Computed values

Sr2Ca2SbBiO in I4mm by DD-r2SCANH => theoretical band gap 1.76 eV
silicon-III, 8 GPa by GFN1-xTB (tight binding) => theoretical band gap 0.00 eV; vs expt.: Si (BC8, Ia-3) at ambient pressure: band gap = 0.03 eV (direct)
rock-salt TaC in Fm-3m, +0.75% shear strain between [001] and [110] by r2SCAN-L => theoretical band gap 0.00 eV
L12 VPd3, +1.5% uniaxial strain parallel to [111] by HISS (remark: not the ground state) => theoretical band gap 0.00 eV
Ba2Ag5BiS6 in C2/m by DD-RSH-CAM => theoretical band gap 2.35 eV
TiS3 (titanium trisulfide) in P2_1/m by rVV10 => theoretical band gap 0.32 eV; vs expt.: band gap = 0.9 eV (77 K, photocurrent spectroscopy)
MnZnSn in P4/nmm, on the lattice of MnZnGe by HISS => theoretical band gap 0.00 eV
Co2AsPO8 in P-1 by vdW-DF3-opt1 => theoretical band gap 1.21 eV